{"formula": "Cu₄RhTi", "sg": "#216", "xc": "optB88-vdW", "mean atomic volume [Å3/atom]": 12.9}
{"formula": "Cs2AuCuTe2", "sg": "C2/m", "xc": "r2SCAN+D4", "formation energy [eV per atom]": -0.73}
{"formula": "Au2Zn3Cu3", "sg": "Pmmn", "case": "2 + 2 superlattice", "xc": "r²SCAN", "DOS within ~0.4 eV of EF [states/eV per atom]": 0.276}
{"formula": "GaAlS₂Te", "sg": "#25", "case": "SL with (m, n) = (2, 2)", "xc": "DSH", "median optical excitation energy [eV]": 7.149}
{"formula": "full-Heusler SnCo₂Ti", "xc": "GGA-PBEsol", "net magnetic moment μ [μ_B/atom]": 0.50, "measured": "saturation moment per atom = 0.49 μB"}
{"formula": "Rb2AlGaS4", "sg": "C2", "case": "1 + 1 superlattice", "xc": "HSE", "mean atomic volume [Å3/atom]": 32.8}
{"formula": "Ti₃ScP₂", "sg": "#107", "xc": "GGA-PBEsol", "mean atomic volume [Å3/atom]": 15.1}
{"formula": "SnZrHf₂S₇Te", "sg": "#8", "case": "SL with (m, n) = (1, 1)", "xc": "r2SCAN+D3(BJ)", "avg. distance from Zr to its 6 NNs [Å]": 2.571, "avg. distance from Sn to its 6 NNs [Å]": 2.644}
{"formula": "Ag4Si2TeSSe4", "sg": "Pmc21", "case": "2 + 2 superlattice", "xc": "r²SCAN", "average electron effective mass [m_e]": 0.17}
{"formula": "MoVGe₄", "sg": "#67", "case": "SL with (m, n) = (2, 2)", "xc": "LDA", "mean atomic volume [Å3/atom]": 14.2}
{"formula": "Mg₂SrBaSi₂", "sg": "#99", "xc": "r²SCAN", "mean atomic volume [Å3/atom]": 27.1}
{"formula": "AlInTiHf", "sg": "#99", "xc": "r2SCAN+SOC", "DOS within ~0.4 eV of EF [states/eV per atom]": 0.705}
{"formula": "ordered Cd₀.₅Zn₀.₅S", "sg": "#160", "xc": "GGA-PBEsol", "mean atomic volume [Å3/atom]": 21.9}
{"formula": "magnesium metasilicate post-perovskite", "xc": "r²SCAN", "remark": "doubtful", "directionally averaged hole effective mass (harmonic mean) [m_e]": 1.126}
{"formula": "Zn₄S₂TeSe", "sg": "#17", "case": "SL with (m, n) = (2, 2)", "xc": "r²SCAN", "mean atomic volume [Å3/atom]": 22.4}
{"formula": "ZrTe", "sg": "P-6m2", "xc": "r²SCAN", "formation energy [eV per atom]": -1.04}